Simulation summary

YSc6GaN8 in Cmmm; r²SCAN (remark: without LO-TO splitting); highest phonon wavenumber at q = 0 (without LO–TO splitting) 648 cm-1
orthorhombic W$_2$CoPt in Pmm2; GGA-PBEsol (remark: without LO-TO splitting); highest phonon wavenumber at q = 0 (without LO–TO splitting) 222 cm-1
tetragonal Sr$_2$SeH$_2$ in I4/mmm, +2.25% shear strain between [110] and [001]; r²SCAN (remark: without LO-TO splitting); highest phonon wavenumber at q = 0 (without LO–TO splitting) 959 cm-1
PdSn2 in Fm-3m, +3% uniaxial strain along [001], other dimensions held; HSE (remark: without LO-TO splitting); highest phonon wavenumber at q = 0 (without LO–TO splitting) 130 cm-1
rhombohedral sulfur in R$\bar{3}$; LDA (remark: without LO-TO splitting); highest phonon wavenumber at q = 0 (without LO–TO splitting) 439 cm-1 [experiment: highest zone-centre phonon 471 cm⁻¹ (183 K, Raman)]
ScNi4Pb in Cmmm, on the lattice of ScNi4Ga; HSE (remark: without LO-TO splitting); highest phonon wavenumber at q = 0 (without LO–TO splitting) 428 cm-1
tetragonal Mg$_2$AgInSe$_4$ in I$\bar{4}$2m, -0.75% biaxial strain in the (100) plane; PET-OMat-S (machine-learned potential) (remark: without LO-TO splitting); highest phonon wavenumber at q = 0 (without LO–TO splitting) 268 cm-1
rhombohedral Ca$_2$Co$_3$Au in R$\bar{3}$m, -1% biaxial strain in the (10-10) plane; CHGNet 0.3.0 (machine-learned potential) (remark: without LO-TO splitting); highest phonon wavenumber at q = 0 (without LO–TO splitting) 210 cm-1
orthorhombic MgCd$_3$S$_3$Te in Pmn2$_1$; MACE-MPA-0 (machine-learned potential) (remark: without LO-TO splitting); highest phonon wavenumber at q = 0 (without LO–TO splitting) 294 cm-1
orthorhombic Y$_2$Ni$_2$Al in Immm; SevenNet-l3i5 (machine-learned potential) (remark: without LO-TO splitting); highest phonon wavenumber at q = 0 (without LO–TO splitting) 271 cm-1
tetragonal Ti$_3$Zn$_2$Ga in P4/mmm; HSEsol (remark: without LO-TO splitting); highest phonon wavenumber at q = 0 (without LO–TO splitting) 260 cm-1
C15 NbCo2 in Fd-3m, +2% biaxial strain in the (001) plane; HSE (remark: without LO-TO splitting); highest phonon wavenumber at q = 0 (without LO–TO splitting) 373 cm-1
Cu2SnGeO6 in Pmm2; r2SCAN+D3(BJ) (remark: not the ground state; without LO-TO splitting); highest phonon wavenumber at q = 0 (without LO–TO splitting) 795 cm-1
trigonal Cd$_5$Hg$_3$S$_8$ in P3m1; HSE (remark: without LO-TO splitting); highest phonon wavenumber at q = 0 (without LO–TO splitting) 294 cm-1
monoclinic silver(II) fluoride (AgF$_2$) in P2$_1$/c, +0.5% biaxial strain in the (001) plane; GGA-PBEsol (remark: without LO-TO splitting); highest phonon wavenumber at q = 0 (without LO–TO splitting) 467 cm-1
rhombohedral ZnPb$_3$S$_3$Se in R3m; GGA-PBEsol (remark: without LO-TO splitting); highest phonon wavenumber at q = 0 (without LO–TO splitting) 243 cm-1